* Pt3Sc2Mg2 in R-3m, neutral Pt_Sc center, 49 atoms per supercell, pure elements as reference: r2SCAN+SOC (remark: doubtful: it includes the strain energy of another functional's geometry) ΔE_f 2.01 eV
* Cd6Pb2Se5Te3 in P1, neutral v_Te center (site 3 of 3), 32-atom host supercell: HSE calculated maximum gap around the Fermi energy 1.608 eV, calculated ε(lowest unoccupied) − ε(highest occupied) 1.608 eV
* Sn2Zn3MgO8 in C2/m: mBEEF calculated maximum gap around the Fermi energy 1.971 eV, calculated ε(lowest unoccupied) − ε(highest occupied) 1.971 eV
* Al5CoMn4 (110) surface in P4/mmm, film 3.9 angstroms in thickness: HSE calculated electronic band gap 0.00 eV
* Ru3Nb2Ca in P4/mmm, Mn_Ru center (14-fold site), site fraction 1/12: HSE substitution energy E_sub 1.96 eV
* Al3P2Sb in Imm2, (010) surface, 12.1 Å film: HSE calculated electronic band gap 0.91 eV
* Ni3Co (100) surface in Imm2, film 7.3 angstroms in thickness: r²SCAN total magnetic moment per atom 1.03 μB/atom
* Ga2Mg2S5 in P-3m1, neutral H_i center, 36 atoms per supercell, pure elements as reference: r2SCAN-L (remark: doubtful: it includes the strain energy of another functional's geometry) ΔE_f 1.89 eV
* ε-TaN (10-10) surface in P-62m, film 12.0 angstroms in thickness: r²SCAN surface energy γ 2.94 J/m2
* orthorhombic MgGeN2, Be_Ge center, site fraction 1/8: r2SCAN50 (remark: doubtful) calculated maximum gap around the Fermi energy 3.777 eV; vs expt.: MgGeN2 (Pna21): band gap = 4.28 eV (film, optical transmittance)
* Hg4MgSeTe4 (010) surface in Imm2, film 6.8 angstroms in thickness: r²SCAN calculated minimum direct band gap 0.796 eV
* Mo2WTaS8 in Pm: r2SCAN+rVV10 density of states within about 0.4 eV of the Fermi energy 0.227 states/eV per atom
* WLi2O4-IV (001) surface in C2/c, film 12.5 angstroms in thickness: DFT-LDA ionization potential (IP) 7.49 eV
* AuLaGe in P63/mmc: HSE12s calculated electronic band gap 0.00 eV
* Sr2Ba2SiGe in P-4m2: GGA-PBEsol volume 38.9 Å3/atom
* AuPdPtTi (100) surface in I-4m2, film 7.9 angstroms in thickness: r2SCAN+SOC density of states within about 0.2 eV of the Fermi energy 0.867 states/eV per atom